Computed values

Experiment gives Bi3(TeO6)(BO3) (P63) a = 8.751, c = 5.898 Å (293 K, diffraction). AM05 predicts that Bi3(TeO6)(BO3) (space group P6_3) has an a-axis length of 8.864 Å and a c-axis length of 5.816 Å.

In experiments on KF (Fm-3m), the formation enthalpy is -562.6 kJ/mol, or -2.915 eV/atom (298 K). r2SCAN0 predicts that KF (space group Fm-3m) has an E_f of -2.96 eV/atom.

r2SCAN meta-GGA predicts that CsInCl3 (space group I4/m) has an E_f of -1.74 eV/atom.

BLYP predicts that Ce3Pd3Bi4 (space group I-43d) has a longitudinal elastic wave velocity of 2.97 km/s, a transverse sound velocity of 1.48 km/s and a Debye temperature of 164 K.